Calculated properties

Rh4Ti3Al (Im-3m, #229); LAK; density of states within about 0.2 eV of the Fermi level: 1.198 states/eV per atom
zinc-blende AlP (F-43m), on the lattice of GaP; GW (G₀W₀@LDA); calculated smallest direct gap: 4.367 eV; vs experiment: unstrained AlP (zincblende, F-43m): smallest direct gap = 3.62 eV (300 K, excitonic gap, photoluminescence)
LaLuIn2O6 (R32, #155), same cell size and shape as LaBiIn2O6; PBE; calculated smallest direct gap: 2.607 eV
Ga2TeSe (P-6m2, #187), at 4 GPa; PBEsol+D3; calculated band gap: 0.2 eV; vs experiment: GaTe0.5Se0.5 (alloy, monoclinic, C2/m): band gap = 1.8 eV (nanostructure, photoluminescence)